First-principles data

[BEEF-vdW] ZrRhPdPt [Pmmm, No. 47]: volume = 16.3 A^3/atom
[rVV10] aluminum chloride (AlCl₃) [R-3, No. 148]: volume = 22.4 A^3/atom; vs observed: AlCl3 (C2/m): volume = 22.09 Å³/atom (diffraction)
[DFT-LDA] MgHfAsP [P2/m]: volume = 18.8 A^3/atom
[HSE06 hybrid DFT] BaIr [R-3m, No. 166]: volume = 38.0 A^3/atom